Simulation summary

HSE06 run on BaTm2CuO5 in Pnma (remark: 4f levels left out) finished: calculated bandgap energy = 3.78 eV
PBEsol run on Co3Lu in No. 166 finished: cell parameter a = 4.846 angstrom, length of lattice vector c = 23.756 angstrom [experiment: a = 4.955, c = 24.101 Å (PuNi3 type, X-ray diffraction)]
LAK run on NiSO4·H2O in C2/c finished: spin moment at the Ni site = 1.73 μ_B
r2SCAN run on Bi4GeTe7 in P-3m1 finished: formation energy from the elements = -0.23 eV/atom [experiment: formation enthalpy -191 kJ/mol, or -0.165 eV/atom]
BLYP run on 2H graphite (C) (remark: it relaxed far from the starting structure) finished: volume = 19.5 Å3/atom [experiment: volume 8.82 Å³/atom (diffraction)]
r2SCAN run on FeB-type HfSi in Pnma finished: volume = 16.9 Å3/atom [experiment: volume 16.97 Å³/atom (diffraction)]
r²SCAN+D4 run on ZnErCsTe3 in No. 63 finished: cell parameter a = 4.369 angstrom, unit-cell edge length b = 16.933 angstrom, length of lattice vector c = 11.575 angstrom [experiment: a = 4.36, b = 16.706, c = 11.534 Å (153 K, diffraction, on the paper's own axes)]
MS2 run on witherite (BaCO3) finished: volume = 15.3 Å3/atom [experiment: volume 15.19 Å³/atom (diffraction)]
AM05 run on pyrite-type RhSe2 finished: formation energy from the elements = -0.43 eV/atom
r²SCAN+D4 run on monazite-type VLaO4 finished: cell parameter a = 6.710 angstrom, unit-cell edge length b = 7.267 angstrom, length of lattice vector c = 8.376 angstrom, angle between the a and c axes = 125.80 deg [experiment: b = 7.276, c = 6.717 Å (monoclinic monazite, 300 K, P21/n setting, powder XRD, on the paper's own axes)]
SCAN run on CePt2 in Fd-3m finished: spin moment at the Ce site = 0.89 μ_B
HSE06 run on pseudobrookite-type Ti2MgO5 finished: cell parameter a = 3.716 angstrom, unit-cell edge length b = 9.701 angstrom, length of lattice vector c = 10.001 angstrom [experiment: a = 3.745, b = 9.728, c = 9.99 Å (diffraction, on the paper's own axes)]
r²SCAN+D4 run on CrBaO4 in No. 62 finished: single-crystal elastic constant C33 = 110 GPa, single-crystal elastic constant C44 = 2.9 GPa, single-crystal elastic constant C66 = 19.9 GPa
r²SCANh run on CdSiO3 in P21/c finished: volume = 12.6 Å3/atom [experiment: volume 12.62 Å³/atom (293 K, diffraction)]
r2SCAN run on orthorhombic Bi2S3 (remark: the highest of several in any direction) finished: wavenumber of the LO mode at the zone centre = 305 1/cm
r2SCAN run on hexagonal InSc3 finished: formation energy from the elements = -0.38 eV/atom